We ran r²SCAN+SOC on the (101) surface of BaMgAu (P4/nmm, no. 129) (15.9 Å thin film) and found that its N(E) within ~0.2 eV of EF is 0.705 states/eV per atom.
We ran GAM on Sn substituting for Sb in In5AsSb4 (I-4) (1 in 12) (remark: doubtful) and found that its substitution energy is 0.88 eV.
When TiMn2Sb (Fm-3m, no. 225) is calculated with r2SCAN (remark: doubtful), the N(E) within ~0.2 eV of EF is 0.298 states/eV per atom, the average electron speed at the Fermi level is 3.702 10⁵ m/s, the spin polarization near the Fermi level is -18.32 %, the shear modulus (VRH average) is 31.33 GPa, the Young's modulus (Voigt–Reuss–Hill average) is 85.10 GPa and the single-crystal elastic constant C11 is 108.5 GPa.
We ran PBEsol on a v(Hf)[0] center in HfZrCGe (P-6m2, no. 187) (32-atom simulation cell, with respect to the elemental phases) (remark: doubtful) and found that its defect formation energy is 4.99 eV.
When ordered Ga0.8Al0.2P0.6As0.4 (Cm, no. 8) is calculated with HISS, the calculated maximum gap around the Fermi energy is 2.385 eV and the calculated energy separation between the highest filled and lowest empty states is 2.385 eV.
When a nanosheet of TiSn4Se10 (C2/m, no. 12) (layer count 1) is calculated with HSE06+D3, the conduction band minimum below the vacuum level is 5.48 eV.
We ran r2SCAN on an Au(Rh) center (site 4 of 4) in RuRh7Pt4 (P-3m1, no. 164) (with 3.57% gold) and found that its cell parameter a is 2.724 Å, its c is 26.74 Å, its average distance from the dopant site to its 12 nearest neighbors is 2.741 Å and its atomic volume change ΔΩ/Ω0 is 0.517 %.
We ran AM05 on Sc3RhGaAl2Ge2 (Amm2) and found that its N(E) within ~0.4 eV of EF is 0.355 states/eV per atom.
When a Ta(Zr) center in ZrHg (P4/mmm, no. 123) (1 out of 16) is calculated with r2SCAN, the N(E) within ~0.4 eV of EF is 0.874 states/eV per atom.
When the (001) surface of Y2ZrSb3 (I4/mmm, no. 139) (9.0 Å thin film) is calculated with HSE06, the N(E) within ~0.2 eV of EF is 0.285 states/eV per atom.
We ran LDA on the (110) surface of RhCoZnAl (F-43m, no. 216) (6.2 Å thin film) (remark: doubtful) and found that its N(E) within ~0.2 eV of EF is 1.057 states/eV per atom and its spin polarization near the Fermi level is -48.50 %.
When Al6As5Sb (R3, no. 146) is calculated with HSE06, the calculated maximum gap around the Fermi energy is 2.107 eV and the calculated energy separation between the highest filled and lowest empty states is 2.107 eV.
We ran r2SCAN on Pb4SnSSe4 (C2/m, no. 12) and found that its formation energy from the elements is -0.63 eV atom⁻¹.
When SrRh2B2 (Fddd, no. 70) is calculated with r2SCAN, the cell parameter a is 6.045 Å, the b-axis length is 9.389 Å and the c is 10.63 Å. When it is measured, a = 5.989, b = 9.399, c = 10.672 Å (diffraction, on the paper's own axes).
When the (110) surface of MnBiO4 (I41/amd) (5.1 Å film) is calculated with HLE16, the maximum local spin moment is 2.450 Bohr magnetons.
We ran rev-vdW-DF2 on the (100) surface of BaCdBiF (P4/nmm, no. 129) (9.3 Å thin film) and found that its ionization energy is 2.92 eV.
When RhNiSi4 (R-3m, no. 166) is calculated with r2SCAN, the cell parameter a is 3.887 Å, the c is 19.23 Å, the theoretical density is 5.424 g cm⁻³, the mean nearest-neighbor separation is 2.357 Å and the minimum nearest-neighbour distance is 2.329 Å.
When a Sb(Sn) center in Pd3Sn2S2 (I213, no. 199) (1 out of 8) is calculated with HSE06 (remark: doubtful: the cells may differ in a second way, such as a distortion that only some of them made, so their differences needn't come from the stated change), the substitution energy is 0.19 eV.
When ZnGaAlO4 (Imma, no. 74) is calculated with RPA@r²SCAN (remark: doubtful: it includes the strain energy of another functional's geometry), the formation energy from the elements is -2.53 eV atom⁻¹.
When a sheet of InSbSe (Cm) (2 layers) is calculated with rev-vdW-DF2 (remark: doubtful), the conduction band minimum below the vacuum level is 3.89 eV.
We ran HISS on the (001) surface of Cu2ZrS3 (C2/m, no. 12) (12.8 Å thin film) (remark: doubtful: it includes the strain energy of another functional's geometry) and found that its E_surf is 0.36 J/m^2.
We ran r2SCAN on MnGaGe (I4/mmm, no. 139) and found that its magnetic moment per atom is 1.00 Bohr magnetons per atom. Experiment gives MnGaGe (P4/nmm) a net moment of 0.553 μB/atom (at 4.2 K, from the saturation magnetisation).
When Fe (Fm-3m, no. 225) is calculated with LDA, the N(E) within ~0.4 eV of EF is 1.634 states/eV per atom.
When MoIrO6 (P4/mnc, no. 128) is calculated with LDA, the N(E) within ~0.4 eV of EF is 0.417 states/eV per atom.